According to GGA-PBEsol, CaHOBr (P6₃mc, hexagonal) has a mean electron effective mass of 0.34 m_e. According to sX-LDA, rock-salt ZnO (Fm-3m) (+0.75% uniaxial strain along [001]) has a calculated band gap of 3.0 eV. In the lab, unstrained ZnO (P63mc) shows a band gap of 3.24 eV (powder, diffuse reflectance). According to HSE06 hybrid DFT, In₂Cu₂Hf₂Se₅S (Pm, monoclinic) has a calculated band gap of 0.9 eV. At the HSE06 hybrid DFT level, UNi₂P₂O₁₀ (P1̄, triclinic) shows a volume of 13 Å³/atom. According to r2SCAN meta-GGA, SnGe₄C (Cm, monoclinic) (-1.5% uniaxial strain along [001], other dimensions held) has a density of states within about 0.2 eV of the Fermi level of 0.087 states/eV per atom, an energy relative to the unstrained cell of 2.206 meV/atom and a uniaxial stress, positive in tension of -2.140 GPa. According to GGA-PBEsol, Rb₅RhSeO₂ (P4/mmm, tetragonal) (remark: without LO-TO splitting) has a highest zone-center phonon frequency of 688 cm-1. At the HSE06 hybrid DFT level, ordered Mg₀.₂₅Zn₀.₇₅O (Pmc2₁, orthorhombic) (+3% shear strain between [010] and [001]) shows a calculated band gap of 3.0 eV. Experiment gives Mg0.25Zn0.75O (alloy, P63mc) a band gap of 3.83 eV (film, optical absorption). According to GGA-PBEsol, Hg2Zn4S3Se3 (P3m1) has a volume of 23 Å³/atom. At the SCAN+rVV10 level, SmCsSe₂ (samarium cesium selenide) (R3̄m, rhombohedral) shows a net magnetic moment of 1.2 μB/atom. According to GGA-PBEsol, roquesite (copper indium sulfide) (at 4.5 GPa) has a volume of 20 Å³/atom. Measurements on CuInS2 (I-42d) at ambient pressure find a volume of 21.04 Å³/atom (diffraction). At the LAK level, Y3AgPd2Si2Ge (Amm2) (+3% uniaxial strain along [100]) shows a density of states within about 0.2 eV of the Fermi level of 0.536 states/eV per atom. At the LDA (VWN) level, intermetallic Fe₅CoZn₂ (Pbam, orthorhombic) shows a density of states within about 0.4 eV of the Fermi level of 0.867 states/eV per atom, a spin polarisation near the Fermi level of -30.89 % and a largest spin moment on one atom of 2.488 μB.